First-principles data

Q: What does HSE06 give for Cs2CO3 (P2_1/c)?
A: The volume is 22.1 Å³/atom.
Measurements on Cs2CO3 (P21/c) find a volume of 21.21 Å³/atom (diffraction).

Task: estimate the RPBE result for WOCl4 (I4) (remark: it relaxed far from the starting structure).
Answer: formation energy -1.22 eV/atom
Experiment gives WOCl4 (I4) a formation enthalpy of -671.11 kJ/mol, or -1.1593 eV/atom (single crystal, 298.15 K, solution calorimetry).

Task: estimate the GGA-PBEsol result for MoF5 (C2/m) (remark: it relaxed far from the starting structure).
Answer: formation energy -2.47 eV/atom
Experimentally, it has a formation enthalpy of -1387.4 kJ/mol (monoclinic, 298 K).

Q: What does r2SCAN+rVV10 give for GdRh2Si2 (I4/mmm)?
A: The cohesive energy is 6.29 eV per atom.